LaRhGe3 (Fmm2), neutral germanium-on-rhodium antisite, biaxially strained by +1.2% in the (110) plane (ordered-cell indices), supercell of 25 atoms by r2SCAN meta-GGA → D(E) averaged from about 0.4 eV below to about 0.4 eV above E_F 0.306 states/eV per atom
PdSeS(010) surface (Pca2_1), film thickness 5.7 Å by r2SCAN meta-GGA → electron affinity (EA) 4.48 eV
Ti2NO(11-20) surface (R-3m), film thickness 4.5 Å by GGA-PBEsol → D(E) averaged from about 0.2 eV below to about 0.2 eV above E_F 0.793 states/eV per atom
PdNiSi2 (Pmn21), (100) surface, 11.9 Å film by GGA-PBEsol → mean nearest-neighbour distance 2.301 angstrom, z_max − z_min of the slab's atomic positions 10.05 angstrom, minimum interatomic distance 2.206 angstrom
HfTaSe4 (P-3m1), neutral hafnium-on-tantalum antisite, 24-site supercell by optB88-vdW → D(E) averaged from about 0.4 eV below to about 0.4 eV above E_F 0.326 states/eV per atom
HfZr3NbN5 (Imm2) by revTPSS (remark: doubtful: it includes the strain energy of another functional's geometry) → formation energy per atom -1.71 eV per atom
Ti2Al2CN (Imm2) by PET-MAD-S 1.6 (machine-learned potential) → wavenumber of the lowest-lying optical phonon at the Brillouin zone centre (negative if imaginary) 190.8 1/cm
CaF2-type PtAl2(110) surface, film thickness 12.5 Å by GGA-PBEsol → vacuum work function 4.62 eV
InScZnO4 (R3m), neutral oxygen monovacancy (next to 1 Sc and 3 Zn), 28-atom simulation cell, with respect to the elemental phases by GGA-PBE (remark: doubtful: it includes the strain energy of another functional's geometry) → E_f 4.41 eV
NbMoS4 (C2/m), two-dimensional (2D) nanosheet, 2-layer slab by DFT-LDA → cleavage energy 0.35 J m⁻²
rock-salt CsCl (Fm-3m), Te substituting for Cl, 1 in 16 by GGA-PBEsol → unit-cell parameter a 6.941 angstrom, doped-site bond distance d_avg, averaged over the 6 nearest neighbours 3.637 angstrom, volume change per atom 2.333 %
NbMo3As4 (Pm), neutral molybdenum monovacancy (site 1 of 3), 32-atom supercell, -1% in-plane biaxial strain, (001)-oriented in the ordered crystal's frame, pure-element reservoirs by r2SCAN+rVV10 (remark: doubtful: it includes the strain energy of another functional's geometry) → E_f 0.75 eV
PtCuAl4 (I422), substitutional cadmium impurity at the aluminum site, 1 out of 16 by GGA-PBEsol → D(E) averaged from about 0.4 eV below to about 0.4 eV above E_F 0.353 states/eV per atom
Al5BN6 (P-62m) by rVV10 → highest Γ-point phonon frequency of the simulation cell 1008 1/cm
Cs2SiF6 (Fm-3m) by r2SCAN+rVV10 → volume per atom 18.7 Å^3/atom; vs measured: volume 19.52 Å³/atom (diffraction)
Hf2Si3C5 (P3m1), substitutional phosphorus impurity at the carbon site (site 5 of 5), 1 out of 15 by GGA-PBEsol → unit-cell parameter a 3.290 angstrom, length of lattice vector c 13.78 angstrom, doped-site bond distance d_avg, averaged over the 4 nearest neighbours 2.269 angstrom, volume change per atom 3.385 %